trigonal B4P3Sb (#156), uniaxial strain ∥ [1-100]: +0.5% by DFT-r2SCAN (remark: without LO-TO splitting) -> highest optical phonon frequency at Γ 797 1/cm
tetragonal calcium palladium rhodium phosphide (CaPdRhP2) (#119) by DFT-r2SCAN -> density of states N(E) averaged over approximately EF ± 0.2 eV 0.482 states/eV per atom, direction-averaged Drude plasma frequency 3.886 eV, Drude ħω_p (ab-plane component) 2.906 eV, Drude ħω_p (c-axis component) 5.332 eV, product of resistivity and electron mean free path, averaged over directions 18.29 10⁻¹⁶ Ω m², basal-plane ρλ 29.31 10⁻¹⁶ Ω m²
tetragonal intermetallic TaIr (#141) by DFT-r2SCAN -> density of states N(E) averaged over approximately EF ± 0.2 eV 0.505 states/eV per atom, average electron speed at the Fermi level 5.022 10⁵ m/s, direction-averaged Drude plasma frequency 5.118 eV, Drude ħω_p (ab-plane component) 5.249 eV, Drude ħω_p (c-axis component) 4.844 eV, product of resistivity and electron mean free path, averaged over directions 11.70 10⁻¹⁶ Ω m²
monoclinic Sr2Pd2Mn2Si3Ge (#5) by optB86b-vdW (remark: doubtful: it includes the strain energy of another functional's geometry) -> formation energy -0.52 eV/atom
orthorhombic intermetallic CoCu5 (#65) by EAM (force field) -> isotropic shear modulus μ (Hill approximation) 52.73 GPa, modulus of elasticity (Hill average) 139.6 GPa, Poisson's ratio (Voigt–Reuss–Hill average) 0.324, longitudinal sound speed in the polycrystalline material 4.771 km s⁻¹, isotropic aggregate VS 2.434 km s⁻¹, elastic-constant Debye temperature TD 357.5 K
SrIr2As2 (I4/mmm) by DFT-r2SCAN -> V/N 20.2 A^3/atom
rhombohedral boron nitride, uniaxial strain ∥ [11-20]: -2% by r2SCAN+rVV10 -> average transverse strain 0.189 %
BeMg4S3Te2 (R3m) by DFT-r2SCAN -> calculated direct gap Eg,dir 1.715 eV
orthorhombic intermetallic LaIrRh (#74) by DFT-HSE06 -> frequency of the lowest Γ-point optical mode (negative values denote imaginary frequencies) 50.07 1/cm
monoclinic Ba2Fe2Rh2As3P (#5) by MACE-MPA-0 (machine-learned potential) -> V/N 20.7 A^3/atom
cubic rubidium tantalate, at the lattice parameters of KTaO3 by DFT (LDA) -> static relative permittivity 108.4 [experiment: unstrained RbTaO3 (Pm-3m): static permittivity 1500 (300 K, LCR meter)]
InBiSb2O6 (Pc) by DFT-PBEsol -> electron effective mass 0.52 m0
Cu2Ga2Ge (P-3m1) by DFT-HSE06 -> formation energy 0.07 eV/atom
pyrite-type silica (#205), external pressure of 6 GPa by AM05 -> frequency of the lowest Γ-point optical mode (negative values denote imaginary frequencies) 324.6 1/cm, mean electronic dielectric constant ε∞ 3.979, long-wavelength refractive index n∞ averaged over polarisation directions 1.995, extraordinary minus ordinary refractive index 0.000 [experiment: SiO2 (phase not stated) at ambient pressure: size of the birefringence 0.009; SiO2 (quartz, P3121) at ambient pressure: refractive index 1.55 (average index); SiO2 (α-quartz, P3121) at ambient pressure: electronic permittivity 2.4]
rhombohedral Cd3ZnS3Te (#160) by BLYP -> formation energy -0.66 eV/atom
monoclinic cadmium mercury zinc sulfide (CdHgZn2S4) (#8), uniaxial strain ∥ [010]: +0.75% by DFT-r2SCAN -> static relative permittivity 11.3
cubic intermetallic Zr6CdGa (#200) by SevenNet-l3i5 (machine-learned potential) -> frequency of the lowest Γ-point optical mode (negative values denote imaginary frequencies) 67.52 1/cm
rock-salt ScP (Fm-3m) by DFT-PBEsol -> isotropic shear modulus μ (Hill approximation) 66.73 GPa, modulus of elasticity (Hill average) 165.0 GPa, elastic tensor component C11 240.4 GPa, elastic tensor component C12 36.18 GPa, elastic tensor component C44 49.86 GPa, highest Gamma-point phonon wavenumber of the calculated cell 331.5 1/cm
tetragonal indium gallium aluminum nitride (InGaAl2N4) (#121) by DFT-PBEsol -> frequency of the lowest Γ-point optical mode (negative values denote imaginary frequencies) 173.0 1/cm
tetragonal intermetallic WRuIr2 (#119) by DFT-PBEsol -> V/N 14.2 A^3/atom
orthorhombic Bi4Se3O4 (#38) by WC (remark: doubtful) -> directionally averaged hole effective mass (harmonic mean) 0.413 m0
rhombohedral indium gallium sulfide (InGaS2) (#160) by HSE12 -> calculated direct gap Eg,dir 2.319 eV
cubic intermetallic La2NiZn (#225) by DFT-r2SCAN -> calculated electronic band gap 0.00 eV
theta-aluminum oxide (#12) by DFT-r2SCAN (remark: without LO-TO splitting) -> highest optical phonon frequency at Γ 843 1/cm [experiment: Al2O3 (corundum, R-3c): highest zone-centre phonon 751 cm⁻¹ (ceramic, Raman backscattering)]
monoclinic Ba3SiSe3SO (#8) by DFT-PBEsol -> V/N 28.8 A^3/atom
orthorhombic In3Ga3As2Sb4 (#25) by DFT-r2SCAN -> formation energy -0.26 eV/atom
L12 CoPt3 by DFT-HSE06 -> V/N 14.7 A^3/atom [experiment: volume 14.06 Å³/atom (diffraction)]
tetragonal Ge3Si (#115), external pressure of 2 GPa by DFT-PBEsol (remark: doubtful) -> average κL at room temperature 42.82 W/m-K, κL perpendicular to c at room temperature 45.71 W/m-K, κph ∥ c at room temperature 37.03 W/m-K, orientation-averaged phonon thermal conductivity at room temperature for isotopically pure material 48.30 W/m-K
Fe2Pd3Cu (P4/mmm) by DFT-PBEsol -> formation energy -0.06 eV/atom
Zr2CuAs3 (P-4m2) by DFT-PBEsol -> V/N 17.9 A^3/atom
tetragonal titanium aluminum silicide (TiAl2Si) (#139), at the lattice parameters of ZrAl2Si by DFT-PBEsol -> mean distance to the closest neighbouring atom 2.705 angstrom, mean bond length between the Ti site and its 12 nearest neighbours 2.869 angstrom
D022 tantalum trialuminide, -1.5% isotropic strain within the (100) plane by DFT-HSE06 (remark: without LO-TO splitting) -> highest optical phonon frequency at Γ 374 1/cm